## InNb₃ (No. 223)
SevenNet-0 (machine-learned potential) results
volume: 19 Å³ per atom
experiment: volume 18.64 Å³/atom (diffraction)

## CoCu2 (P-3m1)
EAM (force field) results
elastic constant C44: 46.10 GPa
Poisson's ratio (Hill average): 0.316
longitudinal speed of sound in a polycrystal: 4.835 km/s
transverse speed of sound in a polycrystal: 2.506 km/s
elastic Debye temperature: 369.0 K

## galena (PbS) (No. 225), (001) facet, thickness t = 11.8 Å
HSE06@PBE results
ionization energy: 4.6 eV
experiment: PbS (Fm-3m): ionisation energy 5 eV (photoemission threshold)

## hexagonal WSi2 (P6222), neutral Si vacancy, 27-atom cell
DFT-PBEsol results
calculated gap between filled and empty levels: 0.000 eV